Formula, Space group, System, Theory, Remark, Result, experimental value
InGa2N3, "Cm, monoclinic", -, DFT-PBE, -, volume 13 A^3/atom, -
hexagonal lanthanum oxide(0001), "P-3m1, trigonal", 12.4-Å-thick slab, MACE-MPA-0 (machine-learned potential), -, surface energy γ 0.7 J/m², -
Ag2NiSn, P4/nmm, -, DFT-PBEsol, -, ΔHf -0.1 eV/atom, -
HfVS4, "P2/m, monoclinic", -, DFT (LDA), -, net magnetic moment μ 0.1 μB per atom, -
Pt2CuAl6(10-10), "P-3m1, trigonal", 3.6-Å-thick slab, DFT-PBE, -, vacuum work function 4.2 eV, -
AuBr (gold(I) bromide), "P42/ncm, tetragonal", -, PBE+D3(BJ), -, volume 27 A^3/atom, volume = 28.02 Å³/atom (diffraction)
NiTe2, Pa-3, "neutral Te vacancy, 24-atom cell, Te-rich", DFT-PBEsol, doubtful, formation energy 1.9 eV, -
InS (indium monosulfide), "P63/mmc, hexagonal", "isolated sheet, 1 monolayer", PBE+D3(BJ), -, EA 4.5 eV, -
Ca2PbF6, "P-3m1, trigonal", -, RPBE, -, harmonic mean of the directional hole effective masses 5.186 m0, -
TiIrO4(010), "P21/c, monoclinic", 7.3-Å-thick slab, DFT-PBE, -, vacuum work function 6.1 eV, -
CaCu2Pt3, "Cmmm, orthorhombic", -, DFT-PBEsol, -, volume 16 A^3/atom, -
Ta2V3Mn, "R-3m, rhombohedral", "Fe substituting for vanadium, site fraction 1/12", DFT-PBEsol, -, energy of substitution -0.1 eV, -
Nb2Mn, "P-3m1, trigonal", -, DFT-PBE, -, volume 16 A^3/atom, -
baddeleyite-type NbNO(010), "P21/c, monoclinic", 10.0-Å-thick slab, HSE06@PBE, -, calculated minimum direct band gap 1.909 eV, NbNO (P21/c): band gap = 2.1 eV (film)
ordered TaAs0.5P0.5, "P-6m2, hexagonal", -, revPBE, doubtful: it includes the strain energy of another functional's geometry, ΔHf -0.7 eV/atom, -
HfSSe, -, "neutral Se vacancy in a sheet, 36-atom cell, from the pure elements", DFT-PBEsol, -, formation energy 2.9 eV, -
ordered Ge0.5Si2.5N4, "Pm, monoclinic", "neutral N monovacancy (site 8 of 8), supercell size: 28 atoms", DFT-PBEsol, doubtful, cell spin magnetic moment 0.499 μB; maximum local spin moment 0.074 μB, -
TaMoS3Te, "P3m1, trigonal", -, optB88-vdW, doubtful, D(E) averaged from about 0.4 eV below to about 0.4 eV above EF 0.388 states/eV per atom, -
Al2CTe, R3m, "(11-20) surface, 10.8 Å film", DFT (LDA), -, EA 4.1 eV, -
ordered Zr0.5Ti0.5O2(100), "I-4m2, tetragonal", 5.8-Å-thick slab, DFT-PBE, doubtful: it includes the strain energy of another functional's geometry, surface energy γ 0.7 J/m², -
moncheite (platinum ditelluride), -, -, DFT-PBE, -, ΔHf -0.4 eV/atom, formation enthalpy = -14 kcal/mol (298 K)
Be5Cd, "R32, rhombohedral", -, DFT-PBEsol, -, D(E) averaged from about 0.4 eV below to about 0.4 eV above EF 0.083 states/eV per atom; intraband plasma frequency ωp (isotropic average) 4.921 eV; intraband plasma frequency ωp (E ∥ ab) 5.250 eV; Drude plasma energy ħω_p along the c axis 4.188 eV; orientation-averaged ρλ product 22.96 10⁻¹⁶ Ω m²; basal-plane ρλ 20.36 10⁻¹⁶ Ω m², -
InGaAlBSb4, "Cm, monoclinic", -, DFT-r2SCAN, -, D(E) averaged from about 0.2 eV below to about 0.2 eV above EF 0.059 states/eV per atom, -
Pd5Pt3Ge4Si4, "Cm, monoclinic", -, DFT-PBE, -, crystal density 9.886 g cm⁻³; average nearest-neighbour interatomic distance 2.479 Å; lattice constant a 11.60 Å; b-axis length 7.159 Å; c 8.452 Å; cell angle beta (conventional cell) 133.3 °, -
ordered In0.625Al0.375N, "P3m1, trigonal", "Hg substituting for In (site 1 of 5), site fraction 1/15", DFT-PBE, -, lattice constant a 3.392 Å; c 22.48 Å; mean dopant-site bond length (CN = 4) 2.273 Å; change in average atomic volume 0.211 %, -
ordered WS1.25Se0.75, "P1, triclinic", "neutral S-on-Se antisite (site 3 of 3), 24-atom supercell, elemental reference states", r2SCAN+rVV10, doubtful: it includes the strain energy of another functional's geometry, formation energy -0.6 eV, -
MnHfO3, "R3c, rhombohedral", "Sb substituting for Mn, site fraction 1/8", DFT-PBE, "doubtful: the moment doesn't fit the electron count, so bands are partly filled on this k-mesh", cell spin magnetic moment 4.665 μB; maximum local spin moment 4.328 μB, -
In2GaAl2As5, "R3m, rhombohedral", -, r2SCAN+rVV10, -, calculated minimum direct band gap 0.600 eV, -
CdHg5Zn2S4Se4, Amm2, -, Stillinger-Weber (force field), -, arithmetic mean of the Voigt and Reuss shear moduli 25.71 GPa; Young's modulus (Voigt–Reuss–Hill average) 68.07 GPa; highest Γ-point phonon frequency of the simulation cell 416.6 cm-1; energy relative to the composition-weighted average of Cd3ZnS2Se2 and Hg3ZnS2Se2 in their Pmm2 forms -0.360 meV per atom; Poisson's ratio (Hill) 0.324; polycrystalline P-wave velocity 3.760 km s⁻¹, -
CoPdNi, "P3m1, trigonal", -, DFT-PBEsol, without LO-TO splitting, highest phonon wavenumber at q = 0 (without LO–TO splitting) 279 cm-1, -
NbSiAs, P4/nmm, "(100) surface, 5.2 Å film", DFT-PBEsol, -, vacuum work function 4.6 eV, -
Ti5C2N3(100), "C2/m, monoclinic", 13.1-Å-thick slab, DFT-PBE, -, surface energy γ 3.8 J/m², -